ZnCsP [P6₃/mmc] by GW (G0W0@r²SCAN) => theoretical energy gap 1.26 eV
Pb₃ZrSr₄O₁₂ [P1̄], (010) biaxial strain, ε = -1.6% by optB88-vdW => theoretical energy gap 1.53 eV
Sr2Ca2IBr7 [Cm] by HSE06+D3(BJ) => theoretical energy gap 5.22 eV
ordered AlP₀.₂₅As₀.₅Sb₀.₂₅ [P4̄2m], using the Ga₄PAs₂Sb cell parameters by DFT (PBEsol) => theoretical energy gap 0.52 eV
Cd3Ga3Sb3Se2S [Cm] by hybrid DFT (HSE06) => theoretical energy gap 0.91 eV
TiLi₂N₂ [P3̄m1] by r²SCAN0 => theoretical energy gap 2.90 eV
In4AsSb3 [R3m], on the lattice of In4PSb3 by DFT (LDA) => theoretical energy gap 0.00 eV
AgPtCa₆ [Amm2] by HSE12+SOC => theoretical energy gap 0.00 eV
SnGe5Pb2 [R3m] by DFT (r2SCAN) => theoretical energy gap 0.00 eV
ordered Mg₀.₅Zn₀.₅SiP₂ [I4̄] by hybrid DFT (HSE06) => theoretical energy gap 2.02 eV
RhNa₂CsCl₆ [R3̄], at 6 GPa by hybrid DFT (HSE06) => theoretical energy gap 3.65 eV
Al₅Zn₃ [Cmmm] by DFT (PBEsol) => theoretical energy gap 0.00 eV
cubic SnCaO₃ by TASK => theoretical energy gap 3.54 eV [measured: SnCaO3 (Pnma): band gap 4.6 eV (powder, diffuse reflectance)]
HgP₂ [Pna2₁], uniaxial strain ε = -1.5% along [001] by optB88-vdW => theoretical energy gap 1.24 eV
GaBaBO₃F₂ [P6₃/m], using the BaAlBO₃F₂ cell parameters by DFT (r2SCAN) => theoretical energy gap 6.15 eV
A15 Cr₃Si, (110) biaxial strain, ε = -2.4% by DFT (LDA) => theoretical energy gap 0.00 eV [measured: unstrained Cr3Si (A15, Pm-3n): band gap 0 eV (metallic, no gap)]